Ca3 In2 Pd6 in Im-3m
functional: r²SCAN
Im ε_inter at ħω = 3 eV: 13
Im ε_inter at ħω = 5 eV: 3.4

Au1 In1 Ti2 in P4/mmm
functional: r²SCAN
Re εr at 633 nm wavelength: 0.36
absorptive part ε2 of the complex permittivity for 633 nm light: 15

Ba2 Ga4 In3 Sn1 in P-4m2
functional: r²SCAN
resistivity–mean free path product along the worst axis: 84.7 ×10⁻¹⁶ Ω m²

antiperovskite Mn3PdN in Pm-3m
functional: r²SCAN
unscreened intraband plasma energy: 3.12 eV
lowest volume plasmon energy Ep: 10.83 eV
solar absorptance of an opaque sample: 49 %
visible light transmittance of a 10 nm film: 30 %
average interband ε₂ between 800 and 2500 nm: 28

Ga1 In2 Sr6 in Fmmm
functional: r²SCAN
resistivity–mean free path product along the worst axis: 23.2 ×10⁻¹⁶ Ω m²

YScZn2 in P4/mmm
functional: r²SCAN
ħω_p: 4.23 eV
√⟨v_F²⟩: 4.07 ×10⁵ m/s
product of electrical resistivity ρ and carrier mean free path λ: 12.1 ×10⁻¹⁶ Ω m²
lowest free-carrier plasma energy: 4.10 eV
largest intraband plasma frequency: 4.48 eV
resistivity–mean free path product along the best axis: 11.1 ×10⁻¹⁶ Ω m²

Ca1 K2 O12 P4 in I-4
functional: HSE06
calculated band gap: 7.72 eV

Rh2 Zn3 in P4/m
functional: r²SCAN
Re εr at 633 nm wavelength: -4.0
absorptive part ε2 of the complex permittivity for 633 nm light: 20

Cl8 Rb2 Zr1 in C2/m
functional: r2SCAN+rVV10
effective mass of electrons in the [101] direction: 0.67 m₀

Ag2 Al2 Sr1 in I4/mmm
functional: r²SCAN
mean atomic volume: 22.3 A^3/atom

ZrPd3 in Pm-3m
functional: r²SCAN
unscreened intraband plasma energy: 2.63 eV
lowest volume plasmon energy Ep: 9.42 eV
solar absorptance of an opaque sample: 43 %
visible light transmittance of a 10 nm film: 8 %
average interband ε₂ between 800 and 2500 nm: 13

Bi1 Fe1 O5 Sr2 in Cmc2_1
functional: r2SCAN+U
n-type DOS effective mass: 11 m₀
CB effective density of states at 300 K: 9.4e+20 cm^-3
gap to the next-higher conduction band in the same spin channel: 0.00 eV
effective mass of a hole (m*h): 5.3 m₀
m*_DOS,h: 12 m₀
effective DOS Nv (T = 300 K): 1e+21 cm^-3

Ag1 F6 Ir1 Pd1 in P4_2nm
functional: r²SCAN
number of 4d electrons per silver atom in filled states: 9.9
occupied Ag 4d band center relative to the valence band maximum: -1.36 eV
number of 4d electrons per palladium atom in filled states: 8.4
occupied Pd 4d band center relative to the valence band maximum: -2.53 eV
number of 5d electrons per iridium atom in filled states: 6.9
occupied Ir 5d band center relative to the valence band maximum: -2.06 eV

Ag2 Li1 O4 V1 in I-4
functional: r²SCAN
minimum V–O interatomic distance: 1.72 Å
minimum Li–O interatomic distance: 1.93 Å
minimum Ag–O interatomic distance: 2.33 Å

Ac1 Na3 S6 Y2 in C2/m
functional: HSE06
calculated minimum vertical gap between the valence and conduction bands: 3.68 eV
calculated band gap in the presence of spin-orbit coupling: 3.41 eV
calculated SOC-corrected minimum direct gap: 3.65 eV

Rb2LiRuBr6 in C2/m
functional: HSE06
calculated minimum vertical gap between the valence and conduction bands: 1.96 eV

As2 Ba1 Cu2 La1 in P-3m1
functional: r²SCAN
Vzz(As): -5.73 ×10²¹ V/m²
electric field gradient asymmetry η at the arsenic nucleus: 0.00
magnitude of e²qQ/h at the As site: 43.1 MHz
As NQR frequency ν_NQR (highest line): 21.6 MHz

As2 Cs2 Pd1 in Cmcm
functional: r2SCAN+rVV10
elastic tensor component C11: 37.1 GPa
elastic tensor component C12: 16.8 GPa
elastic tensor component C13: 8.1 GPa
elastic tensor component C22: 30.0 GPa
elastic tensor component C23: 21.7 GPa
elastic tensor component C33: 45.7 GPa

cubic antiperovskite trisodium oxybromide
functional: r²SCAN
Vzz(Na): -4.48 ×10²¹ V/m²
electric field gradient asymmetry η at the sodium nucleus: 0.00
magnitude of e²qQ/h at the Na site: 11.3 MHz
Na NQR frequency ν_NQR (highest line): 5.63 MHz
Vzz(O): 0.00 ×10²¹ V/m²
Vzz(Br): 0.00 ×10²¹ V/m²

O7 Pt2 Sr2 in Fd-3m
functional: r²SCAN
Pt local moment: 0.28 μB

CH3Cl3Te in P2_1/c
functional: r2SCAN+rVV10
mean atomic volume: 18.4 A^3/atom
measured: volume 18.84 Å³/atom (diffraction)

AuSn5As4 in I4/mmm
functional: r²SCAN
Fermi-level density of states g(EF) in the presence of SOC: 0.41 per eV per atom

Ba2TaN3 in Cmce
functional: r2SCAN + spin-orbit coupling
spin splitting ΔEVB: 0.00 meV
VB spin-splitting coefficient α: 0.00 eV Å
conduction-electron spin splitting: 0.00 meV
linear spin-splitting coefficient of the conduction band: 0.00 eV Å

Al1 O8 W3 in P-1
functional: r2SCAN+U
spacing between the uppermost valence band and the next one of like spin: 0.03 eV